Within MACE-MPA-0 (machine-learned potential), NBT [R3, rhombohedral] is found to have an average volume per atom of 12.1 Å^3/atom. Ni substituting for Zn in MgZnO2 [Pmn21] (1 in 8) was studied in DFT (PBE) (remark: doubtful), where its calculated E_LUMO − E_HOMO equals 0.519 eV. Within DFT (PBEsol), the (110) surface of Li2RhGa [F-43m] (8.4 Å film) is found to have an E_surf of 1.18 J/m2. A neutral O-site vacancy (V_O) (6-fold site) in orthorhombic CuSrO2 (calculated in a cell of 32 atoms) was studied in DFT (PBEsol), where its average outward breathing displacement of the defect's nearest neighbours equals -0.085 Å and its maximum host-atom displacement equals 0.180 Å. As measured, AlYGe (Cmcm) has a volume of 20.31 Å³/atom (diffraction). AlYGe [Cmcm, orthorhombic] was studied in PET-OMAD-S (machine-learned potential), where its average volume per atom equals 19.8 Å^3/atom. ZrHfS2Te2 [Pm, monoclinic] was studied in r²SCAN+D3(BJ), where its D(E) averaged from about 0.4 eV below to about 0.4 eV above E_F equals 0.194 states/eV per atom. Within DFT (PBE), hP12-tungsten diboride is found to have a D(E) averaged from about 0.4 eV below to about 0.4 eV above E_F of 0.275 states/eV per atom. Sb4SeTe5 [P2/m, monoclinic] was studied in PBE+D3(BJ), where its average volume per atom equals 30.6 Å^3/atom. An As atom occupying a S lattice site (As_S) (next to 2 Cd and 2 Zn) in Zn2CdS3 [I-4m2, tetragonal] (1 of 15 replaced) was studied in DFT (PBEsol), where its total spin magnetic moment of the cell equals 1 μ_B and its highest spin moment of any atom equals 0.209 μ_B. Within PBE+D3(BJ), a neutral Te-on-Se antisite (site 2 of 3) in Sb4Se3Te3 [P1] (30-atom cell, from the pure elements) is found to have a formation energy E_f of 0.18 eV. In the lab, MgO (Fm-3m) shows a formation enthalpy of -143.84 kcal/mol (fcc, 298 K). magnesia was studied in vdW-DF, where its ΔH_f equals -2.95 eV per atom. C15 Al2Sc was studied in r2SCAN meta-GGA (remark: doubtful), where its D(E) averaged from about 0.4 eV below to about 0.4 eV above E_F equals 0.500 states/eV per atom.